First-principles data

Within r²SCAN, FeZnPb2O6 (R3) (+3% uniaxial strain along [0001]) is found to have a volume per atom of 13 A^3/atom.

Measurements on unstrained KTaO3 (Pm-3m) find a smallest direct gap of 4.35 eV (single crystal, spectroscopic ellipsometry). Within HSE, perovskite potassium tantalate (-1% biaxial strain in the (110) plane) is found to have a calculated minimum direct band gap of 4.127 eV, a total energy per atom referenced to zero strain of 3.744 meV per atom and an average in-plane normal stress (+ tensile, − compressive) of -4.496 GPa.

C18H16Cl2N4O2S2 (P-1) was studied in LDA, where its hole eff. mass (directional harmonic avg.) equals 7.321 m0.

Within GGA-PBEsol, Tl2SrZn2S4 (C2/m) is found to have a volume per atom of 24 A^3/atom.